At the GW (G₀W₀@HSE06) level, Sc3In2GaN6 in P3m1 (+1.12% shear strain between [1-100] and [0001]) shows a computed energy band gap of 2.49 eV.

At the HISS level, SnPdNi2 in Cmcm shows a computed energy band gap of 0.00 eV.

At the r2SCAN meta-GGA level, ordered Sc0.5In0.25Ga0.25N in R3m (+2.4% [0001] uniaxial strain) shows a computed energy band gap of 1.24 eV.

According to HSE06 hybrid DFT, ordered HgS0.125Se0.875 in P3m1 (lattice parameters set to Cd8SSe7 values) has a computed energy band gap of 0.00 eV.

According to mBEEF, SrCoF6 in R-3m has a computed energy band gap of 0.73 eV.

At the r2SCAN+rVV10 level, ordered In0.75Al0.25As0.5Sb0.5 in Cmm2 shows a computed energy band gap of 0.33 eV.

At the CAM-B3LYP level, GaAl2B2P5 in R3m (on the lattice of GaAl2B2As5) shows a computed energy band gap of 4.28 eV.

According to GW (G₀W₀@HSE06), NaPt2Te3 in R-3m has a computed energy band gap of 1.04 eV.

According to TASK, ZnO in P3m1 (+1.2% equibiaxial strain in (0001)) has a computed energy band gap of 1.94 eV. Experiment gives unstrained ZnO (P63mc) a band gap of 3.37 eV (powder, 10 K, photoluminescence).

According to HSE06 hybrid DFT, ordered NbGe0.75Sn0.25 in Pm has a computed energy band gap of 0.00 eV.

According to rVV10, HfSeS in P3m1 has a computed energy band gap of 0.70 eV.

According to r2SCAN meta-GGA, WRuCN in Pmn21 has a computed energy band gap of 0.00 eV.

According to DFT (PBEsol), GeTiO4 in Pmma (lattice parameters set to HfTiO4 values) has a computed energy band gap of 1.81 eV.

According to M05, ThNBr in P4/nmm (-1.5% biaxial strain in the (001) plane) has a computed energy band gap of 4.80 eV.

According to HSE06 hybrid DFT, Sn4CuNi in P4/mmm (strained +3.6% in shear between [110] and [001]) has a computed energy band gap of 0.00 eV.

According to LC-ωPBE, cubic perovskite SrSiO3 (+1.5% [110] uniaxial strain) has a computed energy band gap of 10.33 eV.

According to DFT-LDA, cubic TiS2 in Fd-3m (+2.25% shear strain between [110] and [001]) has a computed energy band gap of 0.00 eV. Measurements on unstrained TiS2 (P-3m1) find a band gap of 0.2 eV (approximate, degenerate semiconductor).

At the OFR2 level, KGeO6I in P312 (-1.2% uniaxial strain along [1-100]) shows a computed energy band gap of 2.81 eV.

According to DD-RSH-CAM, Ti3N4 in I-43d (lattice parameters set to Zr3N4 values) has a computed energy band gap of 1.23 eV. As measured, unstrained Ti3N4 (phase not stated) has an optical gap of 0.93 eV.

According to r2SCAN+D3(BJ), PtSn2S3Se3 in P3m1 (-1.2% [0001] uniaxial strain) has a computed energy band gap of 0.44 eV.

At the HSE06 hybrid DFT level, BiNa2IO6 in Fm-3m (remark: doubtful: two programs disagree under PBEsol) shows a computed energy band gap of 2.33 eV.

At the HSE06 hybrid DFT level, Ba6ZrO8 in Fm-3m shows a computed energy band gap of 4.03 eV.

According to PBEsol+D3(BJ), ZnN6 in P21/c (+0.75% [010] uniaxial strain) has a computed energy band gap of 3.46 eV.

According to HSE12s+SOC, InNi2La in R-3m has a computed energy band gap of 0.00 eV.